Calculations on Ru2HfY [Fm-3m, no. 225] with DFT (r2SCAN) yield a magnetic moment per atom of 0.00 μB per atom. Calculations on Ti3Pt7Cu4 [Cmmm] with DFT (r2SCAN) yield a mean atomic volume of 14.1 Å3/atom. With an optimally tuned hybrid (PBE-based), we obtain for MgSi4C4O [R3m, no. 160] a min. direct gap minus E_g (optimally tuned hybrid DFT) of 1.08 eV, a tuned amount of Fock exchange in the short range of 23.7 % and a quadratic spread of the Wannier function used to tune the functional of 1.99 Å². Experiment gives BaSi2 (P-3m1) a volume of 25.20 Å³/atom (diffraction). Calculations on barium silicide (BaSi2) [Fd-3m, no. 227] with r²SCAN+rVV10 yield a mean atomic volume of 28.8 Å3/atom. Calculations on an interstitial hydrogen atom in Co9LaGe4 [I4/mcm, no. 140] with DFT (r2SCAN) yield a H binding energy (one added atom) of 0.36 eV, an excess volume of the cell with one added H atom over the pristine cell of 2.6 Å^3, a change in total magnetic moment of the cell on adding one H atom of 0.09 μ_B and a net moment loss −ΔM on addition of one H atom of -0.09 μ_B. Calculations on PtNi3 (001) [P2/m, no. 10] (slab: large) with RPBE yield a RPBE-calculated oxygen adsorption energy ΔE_O* of 1.23 eV. With hybrid DFT (HSE06), we obtain for Ta2Cr2O11 [R-3m, no. 166] a theoretical lowest direct bandgap of 3.18 eV and a theoretical electronic band gap E_g with SOC included of 3.11 eV. With DFT (r2SCAN), we obtain for Sc6MgC2O6 [Fm-3m, no. 225] a ρ of 3.90 g cm⁻³ and a cohesive energy per atom of 6.67 eV atom⁻¹.